Simulation summary

When Cr₃Hf₄N₇ (C2/m, no. 12) is calculated with SevenNet-l3i5 (machine-learned potential), the formation energy from the elements is -1.16 eV per atom. When AlBiPAs (P3m1, no. 156) is calculated with MACE-MPA-0 (machine-learned potential), the c11 is 87.67 GPa, the c12 is 43.15 GPa, the c13 is 35.64 GPa, the c33 is 60.73 GPa and the c44 is -14.73 GPa. When LaGaO3 (P63/mmc) is calculated with PBE0@PBE, the calculated direct gap Eg,dir is 4.788 eV. Measurements on LaGaO3 (Pnma) find a band gap of 4.4 eV. When C (P4₃2₁2, no. 96) is calculated with r²SCAN, the bulk modulus B0 is 412 GPa. In experiments on C (diamond, Fd-3m), the bulk modulus is 443 GPa. When Hg₈S₃Se₃Te₂ (P3m1, no. 156) is calculated with PBE+D3, the volume per atom is 29.6 Å³ per atom. When tetragonal ZrO₂ is calculated with GW (G0W0@PBE), the calculated energy gap is 5.54 eV. Experimentally, it has a band gap of 5.8 eV (tetragonal). When NbC (P-6m2, no. 187) is calculated with LDA, the D(E) averaged from about 0.2 eV below to about 0.2 eV above EF is 0.784 states/eV per atom and the Fermi velocity averaged over the Fermi surface is 3.813 10⁵ m/s. We ran GGA-PBE on beta′-ZnAu and found that its lattice parameter a is 3.181 Å, its ρ_calc is 13.53 g/cm^3 and its nearest-neighbor distance averaged over all atoms is 2.755 Å. As measured, ZnAu (Pm-3m) has a = 3.146 Å (B2 (CsCl type)). When ScB7N8 (P-6m2) (on the lattice of AlB7N8) is calculated with PBE+D3(BJ), the D(E) averaged from about 0.4 eV below to about 0.4 eV above EF is 0.074 states/eV per atom. When RhMn₃N (Pm-3m, no. 221) is calculated with r²SCAN (remark: doubtful), the D(E) averaged from about 0.2 eV below to about 0.2 eV above EF is 1.267 states/eV per atom. When Ge7Si (Pmn21) is calculated with PET-OMAD-S (machine-learned potential), the bulk modulus B0 is 70 GPa. We ran PET-OMat-S (machine-learned potential) on VNbCN (Pmm2, no. 25) and found that its formation energy from the elements is -0.68 eV per atom. We ran GGA-PBE on Sn2CSiO8 (C2) (+3% biaxial strain in the (100) plane) (remark: doubtful) and found that its hole effective mass mh* harmonically averaged over directions is 6.685 m_0. We ran r²SCAN on SnZrBa₂O₆ (Fm-3m, no. 225) and found that its lattice parameter a is 8.331 Å, its ρ_calc is 6.668 g/cm^3, its nearest-neighbor distance averaged over all atoms is 2.248 Å, its shortest Ba–neighbor distance in the first coordination shell is 2.946 Å and its longest Ba–X distance (X = first-shell neighbor) is 2.946 Å. We ran LAK on Rh₅B₄ (P6₃/mmc, no. 194) (at 6 GPa) and found that its calculated energy gap is 0.00 eV. We ran GGA-PBEsol on ZrSi3O8 (P3) and found that its formation energy from the elements is -2.95 eV per atom.